SmZn5 (P6/mmm): calculated and measured properties

Lattice constant a: calculated: GGA-PBEsol 5.3 Å | expt.: 5.357 Å (diffraction)
Lattice constant c: calculated: GGA-PBEsol 4.192 Å | expt.: 4.268 Å (diffraction)
Volume: calculated: GGA-PBEsol 17 Å³/atom; r2SCAN+rVV10 16.71 Å³/atom; GGA-PBE 17.52 Å³/atom; r2SCAN meta-GGA 16.91 Å³/atom; SevenNet-l3i5 (machine-learned potential) 17.65 Å³/atom | expt.: 17.68 Å³/atom (diffraction)